Computed values

We ran DFT-PBE on WHfO4 [Pc, No. 7] and found that its ρ is 10.11 g cm⁻³, its ⟨dNN⟩ is 1.994 Å, its unit-cell parameter a is 5.211 Å, its b lattice parameter is 4.930 Å, its c lattice constant is 5.519 Å and its β angle of the conventional unit cell is 99.00 deg. When ZnSe (F-43m) is measured, the transverse speed of sound is 2.46 km/s and the Debye temperature is 275 K (low-temperature limit). When ZnSe is calculated with PBE+D3(BJ), the transverse elastic wave velocity in the polycrystal is 2.274 km/s and the θD from elastic constants is 267.7 K. When K8SeS3 [Pm-3m, No. 221] is calculated with PET-OMat-S (machine-learned potential), the polycrystalline longitudinal sound velocity is 3.837 km/s, the transverse elastic wave velocity in the polycrystal is 2.119 km/s and the θD from elastic constants is 213.4 K. When ZrTiO4 [P21212] (-1% biaxial strain in the (010) plane) is calculated with DFT-PBE, the energy relative to the unstrained structure is 2.489 meV/atom and the ⟨σ∥⟩ (tension positive) is -3.212 GPa. We ran DFT-PBEsol on WMo3 [Cmmm] (-4.5% uniaxial strain along [010], other dimensions held) (remark: doubtful) and found that its energy relative to the unstrained structure is 47.95 meV/atom. We ran rev-vdW-DF2 on PbBeF4 [Pnma, No. 62] (1 GPa) and found that its electron band mass is 0.78 mₑ. When a 2D form of BiSb5Te9 (+1% in-plane uniaxial strain perpendicular to the shortest lattice vector) is calculated with DFT-PBE, the electron band mass is 0.09 mₑ. We ran PET-OMAD-S (machine-learned potential) on TiFeLa2S6 [Fm-3m, No. 225] (4.5 GPa) and found that its cell volume per atom is 18.1 Å^3/atom. When Al3B2As3N2 [R3m, No. 160] (4 GPa) is calculated with DFT-PBE, the ρ is 4.233 g cm⁻³, the ⟨dNN⟩ is 1.965 Å and the ⟨dNN⟩ (N site, 4-fold coordination) is 1.892 Å. When Hg8SSe3Te4 [C2/m, No. 12] is calculated with PET-MAD-S 1.6 (machine-learned potential), the E_f is -0.07 eV atom⁻¹. We ran DFT-r2SCAN on Ga5AsSb4 [R3m, No. 160] (remark: doubtful: it includes the strain energy of another functional's geometry) and found that its E_f is -0.25 eV atom⁻¹. When AlCo [R-3m, No. 166] (ferromagnetic) is calculated with DFT-PBE, the cell volume per atom is 12.4 Å^3/atom. When WP2 [P63/mmc] is calculated with MACE-MPA-0 (machine-learned potential), the E_f is -0.37 eV atom⁻¹. We ran BLYP on MnMgO2 [C2/m, No. 12] and found that its largest single-site spin moment (m_max) is 4.464 μ_B. When PbHgSeTe [P63mc] (+0.8% biaxial strain in the (0001) plane) is calculated with PBE+D3(BJ) (remark: without LO-TO splitting), the highest Γ-point phonon frequency is 156 cm⁻¹. When Y2GeSiO7 [Cm, No. 8] (uniaxially strained by +1% along [001]) is calculated with DFT-PBEsol, the energy relative to the unstrained structure is 0.403 meV/atom and the uniaxial stress σ (positive in tension) is 1.113 GPa. We ran DFT-r2SCAN on TiAl2SrO6 [I-42m, No. 121] and found that its ρ is 4.794 g cm⁻³, its ⟨dNN⟩ is 1.956 Å, its unit-cell parameter a is 5.204 Å, its c lattice constant is 7.301 Å and its ⟨dNN⟩ (Ti site, 4-fold coordination) is 1.988 Å. We ran SCAN on KBaZrNbO6 [F-43m] (+1.6% biaxial strain in the (001) plane, other dimensions held) and found that its electron band mass is 0.53 mₑ. When ScBO3 (R-3c) is measured, the density is 3.45 g/cm³ (calcite type) and a = 4.748, c = 15.262 Å (diffraction). We ran DFT-PBEsol on calcite-type ScBO3 and found that its ρ is 3.454 g cm⁻³, its ⟨dNN⟩ is 1.531 Å, its unit-cell parameter a is 4.765 Å, its c lattice constant is 15.22 Å and its ⟨dNN⟩ (Sc site, 6-fold coordination) is 2.121 Å. We ran PBE+U on Cr2Bi2K2O7 [C2/m, No. 12] and found that its magnetic moment is 0.00 μB per atom. When Al2Cd2InScO8 [Pm, No. 6] (12 GPa) is calculated with DFT-PBE, the cell volume per atom is 11.1 Å^3/atom. When Zr3Hf3N4 [C2/m, No. 12] is calculated with DFT-PBE, the E_f is -1.46 eV atom⁻¹. We ran DFT-r2SCAN on VTi2HfSi4 [Pmm2, No. 25] (8 GPa) and found that its density of electronic states g(E) within roughly 0.2 eV on either side of the Fermi level is 0.463 states/eV per atom. When orthorhombic PtSi is calculated with DFT-PBEsol, the density of electronic states g(E) within roughly 0.2 eV on either side of the Fermi level is 0.235 states/eV per atom. Experimentally, NiCu2Zn (P4/mmm) has a volume of 12.01 Å³/atom (diffraction). We ran PET-MAD-S 1.6 (machine-learned potential) on NiCu2Zn [P4/mmm] and found that its cell volume per atom is 11.5 Å^3/atom. When HfNiSi [F-43m] (-1.5% biaxial strain in the (001) plane) is calculated with DFT-r2SCAN (remark: doubtful), the electron band mass is 0.68 mₑ. We ran PBE+U on FeMn2K3O6 [P-1, No. 2] and found that its unit-cell parameter a is 6.390 Å, its b lattice parameter is 7.542 Å and its c lattice constant is 8.656 Å. When CrAgS2 [P-3m1, No. 164] is calculated with DFT-PBEsol, the incompressibility is 99 GPa. When InLiO2 [I41/amd, No. 141] (10 GPa) is calculated with DFT-PBEsol (remark: doubtful), the harmonic average of the effective mass of holes over crystal directions is 0.859 mₑ. When GeSi9 [I-4m2] (+1.6% uniaxial strain along [100]) is calculated with DFT-PBEsol (remark: doubtful: the gap is so narrow that the bands may be inverted), the electron band mass is 0.27 mₑ. We ran DFT-PBEsol on B5P2As2Sb [Imm2, No. 44] and found that its E_f is -0.04 eV atom⁻¹. In the lab, LiI (Fm-3m) shows a volume of 27.00 Å³/atom (diffraction). We ran RPBE on NaCl-type LiI and found that its cell volume per atom is 29.1 Å^3/atom.